DFT results

La2 Mg1 O6 Si1 (R-3), -3.6% (0001) biaxial strain, out-of-plane dimension fixed by PBEsol => electron effective mass 0.59 m_e
Ag1 Ni1 Rh5 (R3m) by PBEsol => formation energy 0.09 eV/atom
sodium hydrogen selenide (C2/m) by N12 (remark: doubtful) => hole mass (harmonic mean over directions) 1.351 m_e
AgPSe (Pnma), +1.6% biaxial strain in the (001) plane, other dimensions held by MACE-MPA-0 (machine-learned potential) => energy relative to the unstrained cell 3.189 meV/atom, mean in-plane stress, positive in tension 1.328 GPa
Au3 Cu2 (P-3m1) by HSE06 => calculated band gap 0.00 eV
strontium pyroborate (Immm) by HSE06 => calculated band gap 4.85 eV
ordered W₀.₅Mo₀.₅SSe (P-6m2) by PBE0 => calculated band gap 1.61 eV [experimental value: W0.5Mo0.5SSe (alloy, P63/mmc): optical gap = 1.74 eV (nanostructure, UV-Vis absorbance)]
Ta1 W5 (P4/mmm), +2% (001) biaxial strain, out-of-plane dimension fixed by PBEsol => calculated band gap 0.00 eV
Sn3Pb5O8 (I4mm) by SevenNet-l3i5 (machine-learned potential) => shear modulus (Hill average) 12.99 GPa, Young's modulus (Hill average) 33.36 GPa, elastic constant C11 60.56 GPa, elastic constant C12 55.75 GPa, elastic constant C13 8.85 GPa, elastic constant C33 21.91 GPa
MoCl6 (P-31m), at 2 GPa by HSE06+D3 => lattice constant a 5.889 Å, lattice constant c 5.410 Å, density 3.154 g/cm³, mean distance to the nearest neighbour 2.269 Å, shortest distance from Cl to its first shell of neighbours 2.269 Å, longest distance from Cl to its first shell of neighbours 2.269 Å
C1 O1 Sc1 Y1 (P6₃mc) by PBEsol (remark: doubtful) => static dielectric constant 22.8
ordered Mg₀.₅Hg₀.₅GeP₂ (I-4) by PBEsol => bulk modulus 72 GPa
Ca1 F6 Li2 Mg1 (R3) by PBEsol => calculated band gap 7.42 eV
wolframite-type indium vanadate (P2/c), +2% (100) biaxial strain, out-of-plane dimension fixed by PBEsol => hole mass (harmonic mean over directions) 1.190 m_e, energy relative to the unstrained cell 9.200 meV/atom, mean in-plane stress, positive in tension 6.945 GPa
HfZr4Zn (P4/mmm), -1.5% biaxial strain in the (100) plane by PET-OMat-S (machine-learned potential) => energy relative to the unstrained cell 4.558 meV/atom, mean in-plane stress, positive in tension -2.232 GPa
C₁₆H₁₀HgN₄S₄ (C2), -0.8% (001) biaxial strain by r²SCAN+D3(BJ) => volume 12.1 Å³/atom [experimental value: unstrained C16H10HgN4S4 (C2): volume = 12.51 Å³/atom (105 K, diffraction)]
Ba1 K2 O4 Pt1 (I-4m2) by SevenNet-0 (machine-learned potential) => elastic constant C44 11.23 GPa, Poisson's ratio (Hill average) 0.328, longitudinal speed of sound in a polycrystal 3.983 km/s, transverse speed of sound in a polycrystal 2.014 km/s, elastic Debye temperature 253.1 K
Cu1 Ga1 S2 (R-3m) by r2SCAN => formation energy -0.49 eV/atom
Bi2 Hf6 Sn1 (P-62m), uniaxial strain ∥ [0001]: +1.5% by HSE06 => calculated band gap 0.00 eV
Pb6 S1 Te5 (C2/m), +2% (010) biaxial strain by PBEsol => electron effective mass 0.12 m_e
Ga1 La1 N2 (P3₁21), uniaxial strain ∥ [0001]: -2.4% by MACE-MPA-0 (machine-learned potential) => volume 15.3 Å³/atom
C3 N1 V6 (R3), at the lattice parameters of Ta₆C₃N by PBEsol+DMFT => largest lasting moment of a d shell in the paramagnet 0.352 μB, largest instantaneous moment of a d shell 1.907 μB, mass enhancement of the quasiparticles 1.466
CaIrIn2 (Cmcm) by optPBE-vdW => density of states within about 0.2 eV of the Fermi level 0.462 states/eV per atom
Ca1 K1 O6 Ti2 (P4/mmm) by r2SCAN => density of states within about 0.2 eV of the Fermi level 0.440 states/eV per atom